First-principles data

Calculations on the (110) surface of zinc-blende SiGe (5.9 Å thick hydrogen-passivated film) with WC yield an electron affinity (EA) of 3.07 eV.
With HSE06@PBE, we obtain for the (100) surface of LaSi2NbO8 [I-4m2] (10.3 Å film) an electron affinity (EA) of 3.72 eV.
With PBE, we obtain for the (010) surface of Ti2N2O [No. 9] (film thickness 5.2 Å) an electron affinity (EA) of 4.23 eV.
With PBE+D3(BJ), we obtain for a two-dimensional crystal of HfZr2Se6 [No. 148] (1-layer) an electron affinity (EA) of 5.09 eV.
Calculations on the (110) surface of zinc-blende BeS (film thickness 10.3 Å) with PBEsol yield an electron affinity (EA) of 3.68 eV.
With HSE06@PBE, we obtain for the (0001) surface of hexagonal Na3Sb (film thickness 14.3 Å) an electron affinity (EA) of 2.07 eV. Measurements on Na3Sb (hexagonal, P63/mmc) find an electron affinity of 2.5 eV (n-type).
Calculations on the (010) surface of Ga2Te3 [Cc] (19.3 Å film) with HSE06@PBE yield an electron affinity (EA) of 4.11 eV.
Calculations on a two-dimensional crystal of GeSb2SeTe3 [No. 160] (1-layer) with r2SCAN yield an electron affinity (EA) of 4.65 eV.
With HSE06@PBE, we obtain for the (101) surface of defect stannite ZnIn2Se4 [I-42m] (15.7 Å film) an electron affinity (EA) of 4.74 eV.
Calculations on a two-dimensional crystal of hexagonal GaTe [No. 194] (number of layers: 3) with PBE+D3(BJ) yield an electron affinity (EA) of 4.17 eV.
Calculations on the (001) surface of B1 MgTe (film thickness 17.9 Å) with HSEsol yield an electron affinity (EA) of 4.25 eV.
With LDA, we obtain for the (001) surface of θ-Al2O3 (film thickness 5.4 Å) an electron affinity (EA) of 3.72 eV. Measurements on Al2O3 (phase not stated) find an electron affinity of 1.92 eV.
Calculations on the (100) surface of orthorhombic ZnGeN2 [Pna21] (10.8 Å film) with PBEsol yield an electron affinity (EA) of 4.55 eV.
Calculations on the (11-20) surface of AlBAs2 [No. 160] (film thickness 7.4 Å) with PBE yield an electron affinity (EA) of 4.38 eV.
Calculations on the (11-20) surface of CdHgTe2 [No. 160] (film thickness 7.0 Å) with r2SCAN yield an electron affinity (EA) of 3.96 eV.
With r2SCAN, we obtain for the (001) surface of NaCl-type SnSe (film thickness 9.1 Å) an electron affinity (EA) of 3.82 eV. In experiments on SnSe (orthorhombic (GeS-type, Pnma)), the electron affinity is 4.03 eV ((100) face, photoemission plus optical absorption).
With rev-vdW-DF2, we obtain for the (010) surface of In3GaAlP5 [No. 44] (film thickness 4.0 Å) an electron affinity (EA) of 4.01 eV.
With PBE, we obtain for the (100) surface of In4GaAs5 [No. 44] (film thickness 4.3 Å) an electron affinity (EA) of 3.64 eV.
With r2SCAN, we obtain for the (11-20) surface of SnGe [No. 186] (4.3 Å thick hydrogen-passivated film) an electron affinity (EA) of 2.81 eV.
Calculations on the (11-20) surface of LaAgO2 [No. 166] (film thickness 5.7 Å) with PBE+D3 yield an electron affinity (EA) of 1.65 eV.
Calculations on the (11-20) surface of In2Ga2AlP5 [No. 160] (film thickness 6.0 Å) with revPBE+D3(BJ) yield an electron affinity (EA) of 4.74 eV.
With PBEsol, we obtain for the (11-20) surface of PbSnSTe [No. 160] (film thickness 8.6 Å) an electron affinity (EA) of 3.73 eV.
With PBE, we obtain for the (001) surface of rock-salt MgS [No. 225] (film thickness 13.1 Å) an electron affinity (EA) of 2.81 eV.
Calculations on the (11-20) surface of Ge5Si [No. 156] (6.0 Å thick hydrogen-passivated film) with HSE06 yield an electron affinity (EA) of 3.13 eV.